DFT results

When Al6P2As3Sb in Cm (+1.6% uniaxial strain along [001], other dimensions held) is calculated with HSE, the computed energy gap is 2.06 eV.
We ran HSE on BaSc₂Si₂O₈ in P-3c1 and found that its computed energy gap is 6.08 eV.
We ran r²SCAN on PbSrZr₂O₆ in Cmmm and found that its computed energy gap is 3.54 eV.
When ordered Cd₀.₇₅Hg₀.₂₅Te in Cm (biaxially strained by +1% in the (100) plane) is calculated with HSE06@PBE, the computed energy gap is 0.89 eV. Experiment gives Cd0.75Hg0.25Te (alloy, F-43m) an optical gap of 1.15 eV (film, electrodeposited as x = 0.72, annealed at 300 C with Hg loss, optical absorption).
We ran vdW-DF-cx on LaIr3 in R-3m (at 12 GPa) and found that its computed energy gap is 0.00 eV. Experiment gives LaIr3 (R-3m) at ambient pressure a band gap of 0 eV (a metal, no gap).
When PtMo3Te8 in Pmm2 (-0.75% biaxial strain in the (010) plane) is calculated with rVV10, the computed energy gap is 0.00 eV.
When Ir₂Co₃Si₁₀ in R-3m is calculated with GGA-PBEsol, the computed energy gap is 0.00 eV.
When InSb in Pmmn is calculated with rSCAN, the computed energy gap is 0.00 eV. Experimentally, InSb (sphalerite, F-43m) has a band gap of 0.17 eV (300 K, direct).
When Zn₄P₂S in P4/mmm is calculated with r²SCAN, the computed energy gap is 0.00 eV.
When NaHgCl₃ in Pm-3m is calculated with TPSS, the computed energy gap is 0.00 eV.
We ran GGA-PBE on CsKHfF₆ in P3m1 (lattice fixed to that of CsRbHfF₆) and found that its computed energy gap is 6.92 eV.
When Hf₃SnO₈ in Pm-3m is calculated with HSE06@PBE, the computed energy gap is 2.18 eV.
When α-Sr₃P₂O₈ (biaxially strained by +1.6% in the (0001) plane) is calculated with GGA-PBE, the computed energy gap is 5.85 eV.
We ran RPBE on SnCoO₂ in Pmmm and found that its computed energy gap is 0.00 eV.
We ran HSE06@PBE on tetragonal HfO₂ and found that its computed energy gap is 6.45 eV. Measurements on HfO2 (phase not stated) find a band gap of 5.6 eV (approximate, gate dielectric).
When a sheet of I is calculated with rev-vdW-DF2, the computed energy gap is 0.00 eV.